V2MoO8 in Cmm2, +1% uniaxial strain along [100]
functional: r²SCAN
energy relative to the unstrained structure: 0.891 meV per atom
axial stress under uniaxial loading (tensile positive): 2.200 GPa

Br1 Cl1 I1 Li3 in Cc, monoclinic, (100) biaxial strain, ε = +1.5%
functional: evGW@r2SCAN
theoretical Eg: 7.60 eV

Hf3Ru2Pt in P4/mmm
functional: GGA-PBEsol
single-crystal elastic constant C33: 243.8 GPa
single-crystal elastic constant C44: 71.56 GPa
ν_VRH: 0.360
polycrystalline longitudinal sound velocity: 4.353 km/s
polycrystalline shear wave velocity: 2.035 km/s
Debye temperature (elastic): 265.4 K

Na1 P1 Rb2 in P6₃/mmc, hexagonal, (0001) biaxial strain, ε = -1.5%
functional: HSE
volume: 33.9 Å3/atom

Cs1 H2 K4 Rb1 Te2 in I4/mmm, tetragonal
functional: PET-MAD-S 1.6 (machine-learned potential)
bulk modulus B0: 16 GPa

CuAl2-type iron digermanide, -0.8% strain applied along the [001] axis
functional: TM
electronic density of states near the Fermi level (within about 0.2 eV): 0.401 states/eV per atom
spin polarisation in the vicinity of the Fermi level: -2.35 %
maximum spin magnetic moment on a single atom: 1.460 μB
measured: unstrained FeGe2 (I4/mcm): ordered moment 1 μB (for Fe, 4.2 K, approximate)

Mg2Rh in C2/c
functional: HSE
volume: 16.3 Å3/atom

Cu1 Ir1 in P4/nmm, tetragonal
functional: TM
electronic density of states near the Fermi level (within about 0.2 eV): 0.685 states/eV per atom
average vF: 3.500 10⁵ m/s

Cd1 Cs1 Li1 O2 in C2/m, monoclinic
functional: N12
remark: doubtful: it includes the strain energy of another functional's geometry
enthalpy of formation: -1.23 eV atom⁻¹

TiCoGe in P-62m, +1.2% biaxial strain in the (0001) plane
functional: GGA-PBEsol
out-of-plane strain normal to (0001): -1.428 %

Cd4 Ga1 Zn1 in P4/mmm, tetragonal
functional: HSE12+SOC
electronic density of states near the Fermi level (within about 0.2 eV): 0.279 states/eV per atom

zinc blende calcium oxide
functional: LDA
volume: 16.8 Å3/atom
measured: CaO (Fm-3m): volume 13.97 Å³/atom (293 K, diffraction)

In2Al2AsSb3 in R3m
functional: GGA-PBEsol
single-crystal elastic constant C44: 21.97 GPa
ν_VRH: 0.290
HV (empirical estimate): 3.691 GPa
polycrystalline longitudinal sound velocity: 4.069 km/s
polycrystalline shear wave velocity: 2.214 km/s
Debye temperature (elastic): 236.3 K

Ag2 Cd1 S1 Sn1 Te3 in Cm, monoclinic, -3% strain applied along the [010] axis
functional: r²SCAN
longest S–neighbour distance in the first coordination sphere: 2.595 Å
strain averaged over the two transverse directions: 1.056 %

Ga2 Sb2 Se1 Te5 in Cm, monoclinic
functional: HSE06+D3(BJ)
theoretical lowest direct band-gap energy E_dir: 0.947 eV
hole effective mass (harmonic mean over directions): 0.473 m_0

Cl1 P1 Se1 in P3m1, trigonal
functional: r2SCAN+D4
volume: 22.1 Å3/atom

La3SnO in Pm-3m, +1.6% biaxial strain in the (001) plane
functional: LDA
theoretical Eg: 0.00 eV

delafossite CuAlO2 in R-3m, +0.5% biaxial strain in the (10-10) plane
functional: r²SCAN
energy relative to the unstrained structure: 0.678 meV per atom
mean in-plane stress (negative in compression): 2.503 GPa

ReSeS (rhenium sulfide selenide) in P2/m, monoclinic
functional: r2SCAN+rVV10
frequency of the lowest Γ-point optical mode (negative values denote imaginary frequencies): 17.34 cm^-1

Au1 Y1 in P6₃/mmc, hexagonal
functional: LDA
remark: doubtful: it includes the strain energy of another functional's geometry
enthalpy of formation: -0.73 eV atom⁻¹

La3 O12 Si2 Y2 in C2/m, monoclinic
functional: optB88-vdW
remark: doubtful: it includes the strain energy of another functional's geometry
enthalpy of mixing ΔH_mix from the C2/m end members Y₅Si₂O₁₂ and La₅Si₂O₁₂: 0.231 meV per atom

K1 Na1 Sn1 Sr1 in F4̄3m, cubic
functional: GGA-PBEsol
single-crystal elastic constant C44: 15.80 GPa
ν_VRH: 0.228
polycrystalline longitudinal sound velocity: 3.317 km/s
polycrystalline shear wave velocity: 1.969 km/s
Debye temperature (elastic): 203.8 K

In1 O2 P1 in R3̄m, rhombohedral
functional: HSE
volume: 13.7 Å3/atom

Cd2HgZnS3Se in Pm
functional: mBJ
electron band mass: 0.21 m_0

As1 Ga5 P1 Sb3 in R3m, rhombohedral
functional: GGA-PBEsol
single-crystal elastic constant C44: 31.04 GPa
ν_VRH: 0.262
HV (empirical estimate): 4.988 GPa
polycrystalline longitudinal sound velocity: 4.392 km/s
polycrystalline shear wave velocity: 2.494 km/s
Debye temperature (elastic): 280.0 K

Ge3 Se2 Sn3 Te4 in C2/m, monoclinic
functional: PET-MAD-S 1.6 (machine-learned potential)
frequency of the lowest Γ-point optical mode (negative values denote imaginary frequencies): -38.22 cm^-1

ordered CdSe₀.₅Te₀.₅ in P4/mmm, tetragonal
functional: MS2
volume: 24.8 Å3/atom

ordered MgS₀.₈Te₀.₂ in I4̄m2, tetragonal, (001)-plane biaxial strain: +2%, cell clamped out of plane
functional: r2SCAN+D3(BJ)-ATM
energy relative to the unstrained structure: 7.115 meV per atom
mean in-plane stress (negative in compression): 2.255 GPa

K3H2F in Immm, at 3 GPa
functional: r2SCAN+D3(BJ)
theoretical lowest direct band-gap energy E_dir: 4.571 eV

Ag2 Al3 in I4/mmm, tetragonal, at the lattice parameters of Ru₂Al₃
functional: r²SCAN
ρλ along the c-axis: 9.038 10⁻¹⁶ Ω m²

ordered In₀.₂₅Al₀.₇₅As in Pm, monoclinic
functional: GGA-PBEsol
polycrystalline longitudinal sound velocity: 5.165 km/s
polycrystalline shear wave velocity: 2.846 km/s
Debye temperature (elastic): 326.8 K

Cd4MnSe2Te3 in Imm2
functional: PET-OMat-S (machine-learned potential)
remark: not the ground state
Hill-averaged shear modulus GH: 13.58 GPa
aggregate Young's modulus Y (VRH): 36.50 GPa
ν_VRH: 0.344
polycrystalline longitudinal sound velocity: 3.283 km/s
polycrystalline shear wave velocity: 1.601 km/s
Debye temperature (elastic): 167.3 K